Calculated properties

In experiments on Sr2MgWO6 (I4/m), the band gap is 3.6 eV (powder, diffuse reflectance). When tetragonal strontium magnesium tungstate is calculated with HSE06@PBE, the calculated E_gap is 4.93 eV.
Measurements on Zn2MgO3 (alloy, P63mc) find a band gap of 3.99 eV (film, optical transmission). We ran mBJ on Zn2MgO3 (#44) (at 10 GPa) and found that its calculated E_gap is 3.37 eV.
When SnRh2Ir (#139) (+3.6% uniaxial strain along [001], other dimensions held) is calculated with LDA, the calculated E_gap is 0.00 eV.
When Mo2AlNi (Pmm2) (at 8 GPa) is calculated with PBE, the calculated E_gap is 0.00 eV.
We ran HSE06@PBE on GeZrO4 (#115) and found that its calculated E_gap is 2.31 eV.
When Sn2GeSi3N8 (#6) (+2.25% biaxial strain in the (001) plane) is calculated with HSE06@PBE, the calculated E_gap is 3.22 eV.
In the lab, SnO2 (tetragonal) shows a band gap of 3.6 eV (bulk value). When anatase-type tin dioxide (#141) is calculated with GW (G0W0@PBE), the calculated E_gap is 3.12 eV.
When FeLiK2F6 (#164) is calculated with HSEsol, the calculated E_gap is 4.86 eV.
When Zn4CdMg3Se8 (#6) is calculated with HSE06@PBE, the calculated E_gap is 2.31 eV.
When TaInSr2O6 (P21/c) is measured, the band gap is 3.84 eV (powder, diffuse reflectance). We ran HSE06@PBE on TaInSr2O6 (#12) and found that its calculated E_gap is 5.64 eV.
When In0.5Al0.5P (alloy, F-43m) is measured, the smallest direct gap is 2.69 eV (film, 5 K). We ran GW (G0W0@PBE) on ordered In0.5Al0.5P (#156) and found that its calculated E_gap is 2.14 eV.
When GeSi2N4 (#6) (-0.8% biaxial strain in the (100) plane) is calculated with PBEsol, the calculated E_gap is 3.42 eV.